DFT results

r²SCAN gives hexagonal Zr₅Sb₄ (P6₃/mcm) a K0 of 113 GPa.

r²SCAN gives monoclinic ZrTa₃N₆ (P2₁/m) a mean atomic volume of 11 Å3/atom.

HSE predicts that La2SiO4(CN2) (P-1) has a calculated band gap of 5.2 eV.

r²SCAN predicts that orthorhombic Sc₅PS₄ (Immm) has a density of states at the Fermi level of 0.47 per eV per atom.

r²SCAN gives LaNiCu (Pmma) a spectral width of the hyperbolic regime of 0.00 eV and a mean imaginary dielectric constant ε₂ due to interband transitions at wavelengths of 800 to 2500 nm of 36.

r²SCAN predicts that bixbyite Y₂O₃ has a rate of change of the band gap with pressure of 27.0 meV/GPa, a calculated ∂Eg/∂(ln V) of -4.03 eV, a calculated hydrostatic deformation potential of the lowest direct gap (dE/d ln V) of -4.26 eV and a bulk modulus of 149 GPa. In the lab, it shows a bulk modulus of 149.5 GPa (single crystal, Brillouin scattering).

r²SCAN predicts that monoclinic Fe₂Pd₂Pt₅ (C2/m) has a first-neighbor distance r(Fe–Pt) of 2.67 Å, a distance between nearest palladium atoms of 2.72 Å and a first-neighbor distance r(Pd–Pt) of 2.73 Å.

r2SCAN+rVV10 gives tetragonal CsMnBi (P4/nmm) a K0 of 20 GPa.

r2SCAN+U gives triclinic SrLaMnSnO₆ (P1) a bulk/shear modulus ratio of 2.05, a longitudinal sound velocity of 6.24 km/s, a vt of 3.39 km/s, a mean sound velocity vm of 3.78 km/s, a Debye temperature of 481 K and a lower limit of lattice thermal conductivity of 1.3 W/m·K.

r2SCAN+rVV10 predicts that tetragonal Tl₃Cu₂Br₄Cl₂ (I4/mmm) has a D(EF) with spin-orbit interaction of 0.16 per eV per atom.

r2SCAN+rVV10 predicts that tetragonal La₂Pd₂Te (P4/mbm) (remark: metallic, and in good metals electrons carry most of the heat) has a bulk/shear modulus ratio of 3.21, a longitudinal sound velocity of 3.68 km/s, a vt of 1.73 km/s, a mean sound velocity vm of 1.95 km/s, a Debye temperature of 199 K and a lower limit of lattice thermal conductivity of 0.47 W/m·K.

r2SCAN+U+rVV10 gives monoclinic RbIn₂CrBr₆ (P2₁/c) a first-neighbor distance r(Cr–Br) of 2.52 Å, a first-neighbor distance r(In–Br) of 3.14 Å and a first-neighbor distance r(Rb–Br) of 3.35 Å.

r2SCAN+rVV10 shifted to the HSE06 gap gives triclinic C₁₀H₄₀Mn₂N₁₀S₆Sn₂ (P-1) a refractive index n (λ → ∞) of 1.79, an ε∞ of 3.19, an index of refraction n for 589 nm light of 1.83, a zero-frequency electronic birefringence Δn(0) of 0.077, a Δn at 589 nm of 0.093 and a reciprocal dispersive power of 24.

r²SCAN gives tetragonal CrPt₆Sn (P4/mmm) a mean Bader effective charge QB of Cr of 1.19 e, a mean Bader effective charge QB of Pt of -0.40 e and a mean Bader effective charge QB of Sn of 1.23 e.

r²SCAN predicts that orthorhombic ErPtGe₂ (Immm) has a reflectivity for light of wavelength 450 nm of 47 %, a reflectivity for light of wavelength 550 nm of 47 %, a reflectivity for light of wavelength 633 nm of 49 % and a reflectivity for light of wavelength 650 nm of 49 %.

r2SCAN shifted to the HSE06 gap predicts that trigonal CsLiPbF₆ (P312) has a no(589 nm) of 1.48 and an index of refraction for c-polarized light (589 nm) of 1.47.

r²SCAN gives orthorhombic HfNb₂Ga (Cmcm) a shear modulus of 58.7 GPa, a Young's modulus of 156 GPa, a Poisson's ratio σ of 0.33, a density ρ of 9.82 g/cc, a bulk modulus of 150 GPa and a universal elastic anisotropy index of 0.82.

r²SCAN predicts that tetragonal Sr₂AgAl₄Ge₃ (P-4m2) has a reflection dip wavelength λ_dip of 590 nm and a dip reflectance of 50 %.

r²SCAN gives trigonal SrSbTeO₆ (P-31c) an electron density-of-states effective mass of 1.4 m_e, an electron effective density of states (Nc) at room temperature of 4e+19 cm⁻³, an energy distance to the next-lowest conduction band with the same spin orientation of 0.00 eV, a hole effective mass of 5.1 m_e, a mh* (DOS) of 11 m_e and an effective density of states in the valence band at room temperature of 8.6e+20 cm⁻³.

r²SCAN gives monoclinic Mg₃Au₄Ga₇ (C2/m) a worst-axis resistivity scaling figure of merit ρ0 × λ of 21.5 ×10⁻¹⁶ Ω m².

r2SCAN+rVV10 predicts that C9H11BrN2O4 (P21) has an effective mass of electrons of 7.20 m_e.

r2SCAN+rVV10 predicts that BaAgBi (P63/mmc) has an absorptance averaged over the solar spectrum in the opaque limit of 56 %, a daylight transmission at 10 nm thickness of 20 %, a spectral width of the hyperbolic regime of 0.00 eV and a mean imaginary dielectric constant ε₂ due to interband transitions at wavelengths of 800 to 2500 nm of 6.0.

r²SCAN gives tetragonal La₃Sn₄Bi (I4/mcm) a plasma frequency of 2.29 eV, a square root of the mean-square Fermi velocity of 3.20 ×10⁵ m/s, a bulk resistivity × electron mean free path of 34.6 ×10⁻¹⁶ Ω m², a smallest principal plasma frequency of 2.05 eV, a highest plasma frequency ωp in any direction of 2.39 eV and a best-axis ρλ of 31.4 ×10⁻¹⁶ Ω m².

HSE predicts that K2TaF7 (P21/c) has a calculated band gap of 8.0 eV.